Computed values

At the r²SCAN level, GaAl<sub>2</sub>N<sub>3</sub> (P4/nmm) (remark: without LO-TO splitting) shows a highest optical phonon frequency at Γ of 830 cm^-1.
According to PBEsol, Sc<sub>2</sub>Pd<sub>3</sub>Pt (R-3m) (at the lattice parameters of Sc<sub>2</sub>Co<sub>3</sub>Pt) (remark: without LO-TO splitting) has a highest optical phonon frequency at Γ of 471 cm^-1.
At the r²SCAN level, chalcopyrite CuGaS<sub>2</sub> (I-42d) ((001) biaxial strain, ε = +0.75%) (remark: without LO-TO splitting) shows a highest optical phonon frequency at Γ of 357 cm^-1. Measurements on unstrained CuGaS2 (chalcopyrite, I-42d) find a highest zone-centre phonon of 372 cm⁻¹ (Raman spectroscopy).
According to PBEsol, AcGaF<sub>6</sub> (R-3m) (under 12 GPa) (remark: without LO-TO splitting) has a highest optical phonon frequency at Γ of 634 cm^-1.